Computed values

1. tetragonal InPS4 in I-4, #82: rVV10 calculated VBM–CBM gap 2.0 eV; vs experiment: band gap 3.44 eV
2. half-Heusler CoSbTi in F-43m, #216: RPBE calculated VBM–CBM gap 1.1 eV
3. trigonal Br2Mg in P-3m1, #164: B3LYP (remark: it relaxed far from the starting structure) calculated VBM–CBM gap 6.2 eV; vs experiment: band gap 8.2 eV
4. triclinic B2Fe2O5 in P-1, #2, on the r2SCAN+U structure: G0W0 from r2SCAN+U calculated VBM–CBM gap 4.0 eV; vs experiment: band gap 3.6 eV (absorption edge from diffuse reflectance)
5. monoclinic Mn3S12Sb4Sm2 in C2/m, #12: r2SCANh (remark: 4f levels left out) calculated VBM–CBM gap 1.8 eV; vs experiment: optical gap 1.5 eV
6. OZn, on the r2SCAN structure: HSE06 with spin-orbit coupling calculated VBM–CBM gap 2.5 eV; vs experiment: band gap 3.4 eV (wurtzite, 300 K)
7. zinc-blende ClCu in F-43m, #216: r2SCAN+D3 calculated VBM–CBM gap 1.0 eV; vs experiment: band gap 3.4 eV
8. tetragonal InNaTe2 in I4/mcm, #140: PBE0 calculated VBM–CBM gap 2.0 eV
9. orthorhombic Nd2Te3 in Pnma, #62, on the r2SCAN+rVV10 structure: HSE06 (remark: 4f levels left out) calculated VBM–CBM gap 0.4 eV; vs experiment: Nd2Te3 (phase not stated): band gap 0.8 eV
10. rock-salt LaSb in Fm-3m, #225: HSE06, corrected for spin-orbit coupling calculated VBM–CBM gap 0.0 eV; vs experiment: band gap 0 eV (NaCl type, a metal, no gap)
11. Ba5Ta4O15 in P-3m1: r2SCAN0 calculated VBM–CBM gap 5.7 eV; vs experiment: optical gap 3.97 eV (hexagonal layered perovskite, powder, 298 K, UV-vis diffuse reflectance)
12. monoclinic Li2ZrO3 in C2/c: rVV10 calculated VBM–CBM gap 3.9 eV; vs experiment: smallest direct gap 5.5 eV (powder, UV-vis diffuse reflectance)
13. tetragonal InSe2Tl in I4/mcm, #140, on the r2SCAN+rVV10 structure: B3LYP calculated VBM–CBM gap 1.6 eV; vs experiment: band gap 1.1 eV
14. Ba2Cu3O4Cl2 in I4/mmm: AM05 calculated VBM–CBM gap 0.0 eV
15. matlockite-type ClLaO: PBE0 calculated VBM–CBM gap 6.5 eV
16. rock-salt BaO in Fm-3m, on the r2SCAN structure: LC-ωPBE calculated VBM–CBM gap 8.6 eV; vs experiment: band gap 3.9 eV
17. orthorhombic As2O5: HSEsol calculated VBM–CBM gap 4.0 eV
18. monoclinic CeNaP2Se6 in P21/c, #14: PBE0 calculated VBM–CBM gap 3.7 eV
19. cubic GaMo4S8: LAK calculated VBM–CBM gap 0.6 eV
20. KSbSe2 in P-1, on the r2SCAN+rVV10 structure: QSGW with the vertex calculated VBM–CBM gap 2.6 eV
21. cooperite (PtS): r2SCAN0 calculated VBM–CBM gap 2.6 eV; vs experiment: optical gap 0.8 eV (tetragonal, B17, polycrystal)
22. hexagonal CaO11Ta4 in P6322, #182, on the r2SCAN structure: DD-r2SCANH with spin-orbit coupling calculated VBM–CBM gap 5.7 eV; vs experiment: band gap 4.5 eV (optical transmission)
23. triclinic B4Be4Na2O11 in P1, #1: PBE calculated VBM–CBM gap 5.0 eV
24. ilmenite NiO3Ti, on the r2SCAN+U structure: B3LYP calculated VBM–CBM gap 4.3 eV